Within PET-OMAD-S (machine-learned potential), ZrGe3Si2N8 (C2) is found to have a volume of 11 Å³ per atom.
Experimentally, unstrained SnSe (Fm-3m) has a volume of 27.27 Å³/atom (diffraction). rock-salt SnSe ((110)-plane biaxial strain: +2.4%) was studied in PBE, where its volume equals 29 Å³ per atom.
Sc3AlN4 (Pmmm) ((100)-plane biaxial strain: +1.5%) was studied in LDA, where its volume equals 11 Å³ per atom.
Within rev-vdW-DF2, WRe3Te8 (Imm2) is found to have a volume of 26 Å³ per atom.
LiMg2Mn3O8 (R3m) (-1.2% biaxial strain in the (0001) plane) was studied in CHGNet 0.3.0 (machine-learned potential), where its volume equals 11 Å³ per atom.
Within LDA, InGaAl2Sb4 (Cm) is found to have a volume of 29 Å³ per atom.
YHfRu2 (P4/mmm) was studied in AM05, where its volume equals 18 Å³ per atom.
Nb2Ru4CuAl3 (Amm2) ((010)-plane biaxial strain: +1.6%) was studied in r2SCAN, where its volume equals 15 Å³ per atom.
Within PBEsol, Ni5AuSn2 (Amm2) (-1.5% uniaxial strain along [010]) is found to have a volume of 13 Å³ per atom.
Measurements on Zn2As2O7 (C2/c) at ambient pressure find a volume of 12.13 Å³/atom (240 K, diffraction). Within SevenNet-0 (machine-learned potential), Zn2As2O7 (C2/m) (at 3 GPa) is found to have a volume of 12 Å³ per atom.
Within PBE+D3+SOC, Ag2Cl (P-3m1) is found to have a volume of 19 Å³ per atom.
WSSe (R3m) was studied in LDA, where its volume equals 18 Å³ per atom.